DFT-r2SCAN gives Ga2Al8P4Sb5As [C2, No. 5] ((001) biaxial strain, ε∥ = +2%, ε⊥ = 0) an electron band mass of 0.18 mₑ.

MACE-MPA-0 (machine-learned potential) predicts that In2B6N5P3 [P3m1, No. 156] has a K0 of 204 GPa.

DFT-PBEsol gives orthorhombic-II hafnium oxide (uniaxial [010] strain of +2%, laterally clamped) a strong-absorption edge at α = 10 × 10⁴ cm⁻¹ of 5.030 eV, a reflectance (589 nm) of 18.08 %, a refractive index at a wavelength of 589 nm of 2.480, a 589 nm extinction coefficient of 0.000, a refractive index at a wavelength of 193 nm of 3.208 and a 193 nm extinction coefficient of 1.046. As measured, unstrained HfO2 (phase not stated) has a refractive index of 1.95 (infrared).

DFT-PBEsol gives CrFe5Al4 [P4/mmm, No. 123] (uniaxial [001] strain of +2.25%, laterally clamped) a maximum site-projected spin moment of 0.726 μB and a stress along the uniaxial loading direction (positive for tension) of 6.346 GPa.

PET-OMat-S (machine-learned potential) gives Ta6Al7 [R-3m, No. 166] (under uniaxial strain of -1% in the [11-20] direction) a mean atomic volume of 16.2 Å³/atom.

TASK predicts that LiGe2P3 [Cc] has an electron band mass of 0.26 mₑ.

DFT-r2SCAN predicts that Mn6Te5S [R3] (+1.6% uniaxial strain along [11-20]) has a mean atomic volume of 23.4 Å³/atom.

DFT (LDA) predicts that rhodochrosite (manganese carbonate) (under uniaxial strain of -2% in the [0001] direction) has a maximum site-projected spin moment of 4.498 μB. As measured, unstrained MnCO3 (calcite, R-3c) has an ordered moment of 5 μB (for Mn).

DD-RSH-CAM gives NaAl2S3I [Cm, No. 8] (lattice fixed to that of AgAl2S3I) a calculated band gap of 4.23 eV.

EV93 gives Mg2ZrGeN4 [P2/m, No. 10] a calculated direct band gap of 0.987 eV.

DFT-HSE06 gives L12 AgCu3 (remark: without LO-TO splitting) a highest optical phonon frequency at Γ of 206 cm⁻¹.

DFT-r2SCAN gives In3Ga2BSb6 [P3m1, No. 156] a mean atomic volume of 30.3 Å³/atom.

HISS predicts that Sn2PtS6 [C2/m, No. 12] (at 6 GPa) has an electron band mass of 0.36 mₑ.

DFT-r2SCAN predicts that CoRh2Te2Se2 [Imma, No. 74] has a mean atomic volume of 20.4 Å³/atom.

DFT-r2SCAN gives α-TiPd a mean atomic volume of 15.4 Å³/atom. When TiPd (Pm-3m) is measured, the volume is 16.08 Å³/atom (diffraction).

rVV10 gives C18H14O2Se2 [P-1, No. 2] (ε_biax = +3% in the (001) plane) (remark: doubtful) a directionally averaged hole effective mass (harmonic mean) of 1.127 mₑ.

CAM-B3LYP predicts that BaLaNS [Pca2_1, No. 29] has a calculated direct band gap of 5.128 eV.

SOGGA gives Zr4NiGaN2 [P-6m2] (+0.75% biaxial strain in the (0001) plane) a mean atomic volume of 15.1 Å³/atom.

DFT-PBEsol gives Sr2Pd2Ag [Immm, No. 71] a K0 of 63 GPa.

LAK gives ZnIn2GeO6 [P4/mmm, No. 123] a N(E) within ~0.2 eV of EF of 0.127 states/eV per atom.

HSE06+D3(BJ) predicts that Hf2SnS5Te [P3m1] (+1.5% biaxial strain in the (0001) plane) (remark: doubtful: the average over energy may be far from the value at the Fermi level itself, and can even change the other way) has a N(E) within ~0.2 eV of EF of 0.054 states/eV per atom.

PET-OMAD-S (machine-learned potential) predicts that CdZnTe2 [P-4m2] has a mean atomic volume of 31.0 Å³/atom.

DFT-PBEsol predicts that NpB2Si [R-3m, No. 166] has a mean atomic volume of 14.6 Å³/atom.

PET-MAD-S 1.6 (machine-learned potential) gives RaCaScNbO6 [F-43m, No. 216] (remark: without LO-TO splitting) a highest optical phonon frequency at Γ of 779 cm⁻¹.